{"compound": "9R-BaMnO3", "method": "GGA-PBE", "remark": "not the ground state; doubtful: it includes the strain energy of another functional's geometry", "ΔEf [eV per atom]": -2.3}
{"compound": "4H-SiC", "space_group": "No. 186", "system": "P63mc configuration 1 prior to optimization", "method": "PBE+D3(BJ)", "remark": "doubtful: it includes the strain energy of another functional's geometry", "ΔEf [eV per atom]": -0.3, "measured": "formation enthalpy = -66.6 kJ/mol (4H)"}
{"compound": "La2RuAlO6", "space_group": "No. 123", "method": "GGA-PBE", "remark": "doubtful: it includes the strain energy of another functional's geometry", "ΔEf [eV per atom]": -2.5}
{"compound": "MnFe2Pt9", "space_group": "No. 123", "method": "DFT-LDA", "ΔEf [eV per atom]": -0.2}
{"compound": "TlGaTe2", "space_group": "No. 140", "method": "PET-MAD-S 1.6 (machine-learned potential)", "ΔEf [eV per atom]": -0.1}
{"compound": "Ba2LaTaO6", "space_group": "R-3", "method": "MACE-MPA-0+D3(BJ) (machine-learned potential)", "ΔEf [eV per atom]": -3.3}
{"compound": "CoAl", "space_group": "No. 187", "method": "GGA-PBE", "ΔEf [eV per atom]": -0.3, "measured": "CoAl (Pm-3m): formation enthalpy = -110 kJ/mol, or -0.56 eV/atom (thermochemical measurement)"}
{"compound": "BaSnTi2O6", "space_group": "No. 25", "method": "DFT-LDA", "remark": "doubtful: it includes the strain energy of another functional's geometry", "ΔEf [eV per atom]": -3.1}